Calculated properties

r2SCAN run on TiGeO4 (#15), substitutional vanadium impurity at the Ti site, 1 in 4 finished: lattice constant a = 6.639 Å, lattice constant b = 10.15 Å, lattice constant c = 4.705 Å, mean distance from the doped site to its 8 nearest neighbours = 2.081 Å, change in volume per atom = -1.221 %
PBEsol run on NbSb2 (C2/m) finished: lattice constant a = 10.23 Å, lattice constant b = 3.616 Å, lattice constant c = 8.312 Å, density = 8.394 g/cm³, mean distance to the nearest neighbour = 2.840 Å, β of the conventional cell = 120.0 °; vs observed: a = 10.233, b = 3.63, c = 8.329 Å (powder X-ray diffraction, on the paper's own axes), density 8.22 g/cm³ (monoclinic)